{"formula": "Sc6Nb2C7", "sg": "P4332", "case": "(100) surface", "xc": "r²SCAN", "work function Φ [eV]": 3.8}
{"formula": "Sr2MgN2", "sg": "P21/m, no. 11", "xc": "r2SCAN+rVV10", "Wulff-averaged surface energy [J/m^2]": 0.79, "relative area of the most exposed facet family in the Wulff construction [%]": 28, "equilibrium morphology flatness": 1.19, "elongation ratio of the Wulff shape": 1.18, "sphericity of the equilibrium crystal shape": 0.89, "formation energy at a particle size of 5 nm [eV per atom]": -0.659}
{"formula": "RbNaLi6Si8O20", "sg": "C2/m, no. 12", "xc": "HSE06", "calculated Eg [eV]": 6.0}
{"formula": "Ta2Mo11As4", "sg": "C2/m, no. 12", "xc": "r²SCAN", "magnetization M [μ_B/atom]": 0.0}
{"formula": "CsNb16Si4Te16", "sg": "P4/m, no. 83", "xc": "r2SCAN+rVV10", "ρ [g/cm3]": 6.01, "decomposition energy ΔEd (compound minus competing phases) [meV/atom]": -20, "cohesive energy Ec [eV per atom]": 5.30, "N(EF) [per eV per atom]": 0.12}
{"formula": "RuIrSbTeS2", "sg": "P21, no. 4", "xc": "HSE06", "calculated Eg [eV]": 1.4}
{"formula": "Sr10GaGe5 (001) surface", "sg": "I422, no. 97", "xc": "r²SCAN", "surface energy γ [J/m^2]": 0.6}
{"formula": "cadmium(II) iodide", "sg": "Ibam, no. 72", "xc": "HSE06+D3", "calculated minimum direct band gap [eV]": 3.43, "ρ [g/cm3]": 5.36, "decomposition energy ΔEd (compound minus competing phases) [meV/atom]": 55, "lab value": "CdI2 (P63mc): smallest direct gap = 3.8 eV (at an unstated temperature, by optical reflectivity, on a single crystal); CdI2 (α, hexagonal): density = 5.67 g/cm³ (303 K)"}
{"formula": "RhPd4In4Ga (11-20) surface", "sg": "R3m, no. 160", "xc": "r²SCAN", "remark": "on (11−20), nearest to Rh", "Ea(H2(g) dissociative adsorption, r2SCAN) [eV]": 0.16}
{"formula": "Cu3Ge2Nb2O12", "sg": "P-1, no. 2", "xc": "r2SCAN+U", "ρ [g/cm3]": 5.22, "decomposition energy ΔEd (compound minus competing phases) [meV/atom]": 53}
{"formula": "Ni2VPb", "sg": "Cmmm, no. 65", "xc": "r²SCAN", "magnetization M [μ_B/atom]": 0.0}
{"formula": "Mg4As2Te", "sg": "Fd-3m, no. 227", "xc": "r²SCAN", "bulk modulus K [GPa]": 47}